Computed values

Formula	Space group	System	Method	Remark	Result	measured
C50H48N6S2	P-1	-	LDA	doubtful: it includes the strain energy of another functional's geometry	formation energy from the elements -0.02 eV/atom	-
perfluoronaphthalene (C₁₀F₈)	-	-	HSE06+D3(BJ)	-	calculated band-gap energy 4.07 eV	-
Pt₅NiPdSi₂	I4̄m2, #119	ε_biax = +1% in the (001) plane	rSCAN	-	density of states N(E) averaged over approximately EF ± 0.2 eV 0.645 states/eV per atom	-
Zr₃Zn₄Si₂	P6̄2m, #189	-	HSEsol+SOC	-	calculated band-gap energy 0.00 eV	-
PtZn₃	I4/mmm, #139	-	r²SCAN+SOC	-	density of states N(E) averaged over approximately EF ± 0.2 eV 0.216 states/eV per atom; Fermi velocity averaged over the Fermi surface 9.809 10⁵ m/s	-
MgTe	Fm-3m	+0.5% uniaxial strain along [001]	HSE06	-	calculated smallest direct gap 3.020 eV; median photon energy of the optical transitions 5.159 eV; E_strained − E_unstrained 0.165 meV atom⁻¹; applied uniaxial stress (σ > 0 for tension) 0.412 GPa	unstrained MgTe (F-43m): band gap 3.6 eV
Ag₂HgGeSe₄	Pmn2₁, #31	ε_biax = +2% in the (001) plane	r²SCAN	-	longest Hg bond length in the first coordination shell 2.758 angstrom; out-of-plane strain normal to (001) -1.646 %	-
Sn₃Ge₃Se₅Te	P4mm, #99	ε_biax = +1.6% in the (001) plane	r²SCANh	-	calculated smallest direct gap 0.806 eV	-
Sc2Rh4PbAl	P4/mmm	-	HSEsol	without LO-TO splitting	highest optical phonon frequency at Γ 330 cm⁻¹	-
Ag₂SiS₃	Cmc2₁, #36	-	PBEsol+D3(BJ)	doubtful: it includes the strain energy of another functional's geometry	formation energy from the elements -0.39 eV/atom	-
In₃Ga₂As₅	C2, #5	-	r²SCAN+D4	-	calculated band-gap energy 0.35 eV	-
BaSrSTe	R3m, #160	-	r²SCAN	-	formation energy from the elements -2.23 eV/atom	-
W₂CrSe₄Te₂	P3m1, #156	ε_biax = +0.75% in the (0001) plane	HSE06	-	calculated smallest direct gap 1.138 eV	-
CoNi	Pmma, #51	under 20 GPa pressure	PBEsol	-	density of states N(E) averaged over approximately EF ± 0.2 eV 0.972 states/eV per atom; Fermi velocity averaged over the Fermi surface 2.772 10⁵ m/s; spin polarization near the Fermi level -70.22 %; GH 138.2 GPa; VRH-averaged elastic modulus E 363.7 GPa; maximum local spin moment 1.671 Bohr magnetons	CoNi (alloy, Fm-3m) at ambient pressure: ordered moment 1.8 μB (for Co, neutron diffuse scattering); CoNi (fcc, Fm-3m) at ambient pressure: shear modulus 69.6 GPa, Young's modulus 183.4 GPa (tensile test)
TiTa2Si2	P4/mbm	-	MACE-MPA-0 (machine-learned potential)	without LO-TO splitting	highest optical phonon frequency at Γ 452 cm⁻¹	-
BaAu₂Al₂	I4/mmm, #139	under 0.5 GPa pressure	MS2	-	volume per atom 22.8 Å³/atom	-